Simulation summary

crystal & space group & system & lab value & functional & remark & result \\
\hline
Bi3Sb9Se10Cl2Te6 & P1, #1 & middle one of the dopant pairs & - & DFT (LDA) & doubtful: it includes the strain energy of another functional's geometry & E(pair) − E(isolated defects) 0.079 eV \\
BaPtGaSnGe & Aem2 & - & - & PET-OMAD-S (machine-learned potential) & - & compression modulus 72 GPa \\
VAu & P2_1/m, #11 & (100) slab, 8.2 Å thick film & - & hybrid DFT (HSE06) & doubtful: it includes the strain energy of another functional's geometry & surface energy per unit area 1.4 J m-2 \\
PbSbO2I & Cmcm, #63 & (100) slab, 11.5 Å thick film & - & DFT-PBEsol & - & surface energy per unit area 0.5 J m-2 \\
CdSn4Te5 & I4/mmm, #139 & (100) slab, 8.8 Å thick film & - & hybrid DFT (HSE06) & - & computed energy band gap 0.9 eV \\
W2Co3Pt4 & C2/m, #12 & - & - & DFT-PBEsol & - & volume 14 Å^3/atom \\
SmCoSi3 & Fmm2, #42 & Sr at the Sm position (SrSm), substituted fraction x = 1/6 & - & DFT-PBEsol & - & a-axis length 5.725 Å; b-axis lattice constant 5.733 Å; cell length c 9.569 Å; ⟨dNN⟩ (dopant site, 17-fold coordination) 3.140 Å; relative variation of the volume per atom 0.833 % \\
LaTi7Ni4 & Imm2, #44 & dopants far apart & - & r2SCAN+SOC & doubtful: it includes the strain energy of another functional's geometry & E(pair) − E(isolated defects) -0.457 eV \\
CaAg4ZnGa2 & R-3m, #166 & - & - & DFT-PBEsol & - & compression modulus 68 GPa \\
Co2ZnGe & P4/mmm & Cu substituting for Co, 1 in 16 & - & PBEsol+DMFT & - & long-time d-shell moment in the paramagnet (maximum over sites) 0.241 Bohr magnetons; largest equal-time local magnetic moment of any d shell 1.357 Bohr magnetons \\
MgHg2S3 & Cmc2_1, #36 & (100) slab, 12.3 Å thick film & - & N12 & - & computed energy band gap 1.6 eV \\
Pt2CuIn & I4/mmm, #139 & neutral Cu on the Pt site (CuPt), 32-atom host supercell & - & OFR2 & - & N(E) within ~0.4 eV of EF 0.284 states/eV per atom \\
Ba3FeTa2O9 & P-3m1 & neutral Fe-on-Ta antisite, 30-atom cell & - & PBEsol+DMFT & - & long-time d-shell moment in the paramagnet (maximum over sites) 4.734 Bohr magnetons; largest equal-time local magnetic moment of any d shell 4.760 Bohr magnetons \\
Co2NiAl & I-4m2 & (100) surface, 3.6 Å film & - & DFT-PBEsol & - & surface energy per unit area 2.5 J m-2 \\
LiCuAl2Se4 & I-42m, #121 & - & - & DFT-PBEsol & - & isotropic shear modulus μ (Hill approximation) 23.04 GPa; VRH-averaged elastic modulus E 60.84 GPa; second-order elastic constant C11 76.55 GPa; second-order elastic constant C12 50.91 GPa; second-order elastic constant C13 44.55 GPa; second-order elastic constant C33 75.95 GPa \\
monoclinic HfO2 & - & - & volume = 11.53 Å³/atom (diffraction) & SevenNet-l3i5 (machine-learned potential) & - & volume 12 Å^3/atom \\
Ba3SrMg4Ag4 & Amm2, #38 & - & - & PET-OMat-S (machine-learned potential) & - & vt (polycrystal) 1.283 km s⁻¹; θD from elastic constants 136.9 K \\
CdHg2Zn2Se5 & F222, #22 & As at the Se position (AsSe) (next to 2 Hg and 2 Zn), substituted fraction x = 1/15 & - & r2SCAN+D3(BJ) & - & computed largest Eg near the Fermi energy 0.401 eV; computed E_LUMO − E_HOMO 0.000 eV \\
Nb5Si2P & Fmmm & Zn substituting for Si, 1 in 8 & - & r2SCAN+rVV10 & - & energy of substitution 1.1 eV \\
MgAl2Se4 & I-4, #82 & neutral Mg vacancy (VMg), 35-atom host supercell & - & TASK & - & total magnetization of the cell 2 Bohr magnetons; maximum local spin moment 0.257 Bohr magnetons \\
AgTaS3 & Cmcm, #63 & Mg at the Ag position (MgAg), substituted fraction x = 1/6 & - & hybrid DFT (HSE06) & doubtful: it includes the strain energy of another functional's geometry & energy of substitution -1.4 eV \\
Cu3In & I4/mmm, #139 & Pd at the Cu position (PdCu) (site 2 of 2), substituted fraction x = 1/24 & - & hybrid DFT (HSE06) & - & energy of substitution -1.1 eV \\
SrMg8Zn4 & C2/m, #12 & neutral Zn on the Mg site (ZnMg) (12-fold site), pure-element reservoirs, 26-atom supercell & - & DFT (r2SCAN) & - & formation energy E_f -0.1 eV \\
NbMoSi2C4 & P3m1, #156 & P at the Si position (PSi) (site 1 of 2), substituted fraction x = 1/8 & - & rev-vdW-DF2 & - & N(E) within ~0.4 eV of EF 0.459 states/eV per atom \\
BaS3 & Aea2, #41 & - & - & hybrid DFT (HSE06) & - & a-axis length 7.093 Å; b-axis lattice constant 8.561 Å; cell length c 7.615 Å \\
WMoAl2 & P4mm, #99 & - & - & DFT-PBEsol & - & θD from elastic constants 465.3 K \\
KIBr2 & R-3m, #166 & - & - & N12 & - & average ε∞ 2.812; static refractive index n(0) averaged over directions 1.677; birefringence (ne − no) 0.637 \\
SrGa2O4 & I-42d, #122 & neutral Sr vacancy (VSr), 28-atom host supercell & - & DFT (r2SCAN) & - & total magnetization of the cell 2 Bohr magnetons; maximum local spin moment 0.182 Bohr magnetons \\
TiRuO3 & P2_1/m, #11 & (001) slab, 13.4 Å thick film & - & hybrid DFT (HSE06) & - & computed energy band gap 2.0 eV \\
rutile MoO2 & P42/mnm & (110) surface, 3.5 Å film & MoO2 (P21/c): work function = 5.9 eV (photoemission spectroscopy) & DFT (r2SCAN) & - & vacuum work function 5.7 eV \\
Rh2NiGe & Fm-3m & (110) surface, 4.2 Å film & - & vdW-DF-C09 & doubtful & electron spin polarization in an energy window around EF -53.48 % \\
Ba3Nb4O12 & Im-3m, #229 & neutral Ba on the Nb site (BaNb), 38-atom host supercell & - & DFT-PBEsol & - & N(E) within ~0.4 eV of EF 0.076 states/eV per atom \\